YPtBi (F-43m): calculated and measured properties

### Debye temperature
| source | value | notes |
|---|---|---|
| PET-OMAD-S (machine-learned potential) | 229.8 K | calculated |
| revPBE | 217.5 K | calculated |
| DFT-LDA | 237.2 K | calculated |
| DFT (PBEsol) | 231.6 K | calculated |
| DFT (PBE) | 220.5 K | calculated |
| PET-OMat-S (machine-learned potential) | 224.4 K | calculated |
| MACE-MPA-0 (machine-learned potential) | 204 K | calculated |
| DFT (r2SCAN) | 232.9 K | calculated |
| BLYP | 206.7 K | calculated |
| r2SCAN+rVV10 | 238 K | calculated |
| expt. | 222 K | single crystal, calorimetric, relaxation calorimetry |

### Lattice constant a
| source | value | notes |
|---|---|---|
| DFT (PBE) | 6.745 Å | calculated |
| DFT-LDA | 6.603 Å | calculated |
| DFT (PBEsol) | 6.649 Å | calculated |
| DFT (r2SCAN) | 6.705 Å | calculated |
| expt. | 6.652 Å | single crystal, 250 K, single-crystal X-ray diffraction |
| expt. | 6.65 Å | half-Heusler, powder X-ray diffraction |
| expt. | 6.64 Å | half-Heusler (MgAgAs type), single crystal, X-ray diffraction |
| expt. | 6.651 Å | single crystal |